Calculated properties

Formula; Symmetry; System; measured; Theory; Remark; Result
NaBiZr2O6; R3, rhombohedral; (10-10) in-plane biaxial strain of +2%; -; r2SCAN; -; total (electronic + ionic) dielectric constant 36
HFeSe2; Pnnm, orthorhombic; (100) in-plane biaxial strain of +3%; -; PBEsol; -; theoretical E_gap 0.0 eV
Ga2AlAs3; Cm, monoclinic; -; -; MACE-MPA-0 (machine-learned potential); -; cell volume per atom 24 Å³ per atom
In5AlP2As4; Cm, monoclinic; -; -; PBE; -; formation energy from the elements -0.3 eV per atom
Ni2Pt3PdSi3; Amm2, orthorhombic; -; -; MACE-MPA-0 (machine-learned potential); -; lowest optical-branch frequency at the BZ center (negative for an imaginary mode) 26.10 cm^-1
α-BIBO; -; -2.4% [001] uniaxial strain; unstrained BiB3O6 (C2): volume = 11.13 Å³/atom (diffraction); PBEsol; -; cell volume per atom 11 Å³ per atom
Zr2FeB2; P4/mbm; -; -; PBE; -; "electronic DOS in a window of about ±0.2 eV centered on the Fermi energy 0.363 states/eV per atom; degree of spin polarisation around E_F 1.25 %; maximum site-projected spin moment 0.489 μB"
trigermanium tetranitride; I-43d, cubic; -; Ge3N4 (phase not stated): formation enthalpy = -65.3 kJ/mol (298 K); r2SCAN+D3(BJ); doubtful: it includes the strain energy of another functional's geometry; formation energy from the elements -0.2 eV per atom
nickel; -; -; -; PBE; doubtful: it includes the strain energy of another functional's geometry; energy relative to bcc -102.6 meV per atom
BaMn2Sb2; I4/mmm, tetragonal; -2.4% [110] uniaxial strain; -; PBE; not the ground state; magnetic moment per atom 1.5 Bohr magnetons per atom
AuCu3-type LaBi3; -; -; -; WC; -; cell volume per atom 30 Å³ per atom
AgCuCo; P3m1, trigonal; -; -; PET-OMat-S (machine-learned potential); not the ground state; "elastic tensor component C44 36.54 GPa; Hill-averaged Poisson ratio 0.346; speed of sound (longitudinal, polycrystalline) 4.487 km/s; transverse elastic wave velocity in the polycrystal 2.178 km/s; Debye temperature derived from elastic moduli 304.9 K"